Calculated properties

| Compound | Symmetry | Case | expt. | Functional | Remark | Result |
|---|---|---|---|---|---|---|
| lanthanum manganese nitride La3Mn2N5 | #71 | (010) surface, 7.5 Å film | - | HSE | not the ground state | magnetization M 0.51 Bohr magnetons per atom |
| Sc5CoGa4 intermetallic | #123 | (110) surface, 6.8 Å film | - | HSE | doubtful: it includes the strain energy of another functional's geometry | surface energy σ 1.37 J/m² |
| cadmium zinc selenide CdZn3Se4 | #115 | antimony incorporated on the zinc sublattice (Sb_Zn) (site 1 of 2), 16.7% Sb | CdZn3Se4 (alloy, F-43m): band gap 2.46 eV (film, 15 K, photoluminescence) | LDA | - | computed width of the largest electronic gap close to EF 0.461 eV; computed highest occupied to lowest unoccupied eigenvalue gap 0.000 eV |
| Pd6Au5In intermetallic | #71 | neutral palladium monovacancy (V_Pd) (next to 7 Au, 1 In and 4 Pd), 36-atom cell | - | GGA-PBEsol | - | DOS within ~0.4 eV of EF 0.551 states/eV per atom |